According to optB88-vdW, hcp Ta [P63/mmc] has an average DOS within approximately ±0.2 eV of the Fermi level of 1.282 states/eV per atom and an average Fermi velocity of 4.912 10⁵ m/s. At the DFT (r2SCAN) level, orthorhombic VO2 [Pmc2_1] (remark: not the ground state; doubtful: the cell's symmetry or starting geometry may have kept it from a lower structure) shows a maximum atom-resolved spin moment of 0.963 Bohr magnetons. At the hybrid DFT (HSE06) level, a sheet of SnGeSb4Te8 (+0.8% uniaxial strain in its plane, at right angles to a shortest lattice vector) (remark: doubtful: the k-points may have missed a band edge, or a crossing of bands) shows a VBM depth below vacuum of 5.36 eV. According to DFT (PBEsol), rhombohedral Y4InN5 [R-3m] (remark: without LO-TO splitting) has a highest-frequency Γ mode without LO–TO splitting of 562 cm^-1. At the PET-MAD-S 1.6 (machine-learned potential) level, HfS [Fm-3m] shows an E − E(P-6m2) of 381.6 meV/atom. According to PET-OMat-S (machine-learned potential), tetragonal Pb4SnSe5 [I4/mmm] (biaxially strained by -3% in the (001) plane) has an elastic strain energy of 22.43 meV/atom and an average in-plane stress (tensile positive) of -4.410 GPa. At the Tersoff (force field) level, beta-GaN ([001] axis strained uniaxially by +0.8%) (remark: without LO-TO splitting) shows a highest-frequency Γ mode without LO–TO splitting of 785 cm^-1. In experiments on unstrained GaN (F-43m), the highest zone-centre phonon is 552 cm⁻¹. At the DFT (PBEsol) level, trigonal ordered Sc0.5Ga0.5N [P3m1] (remark: without LO-TO splitting) shows a highest-frequency Γ mode without LO–TO splitting of 617 cm^-1.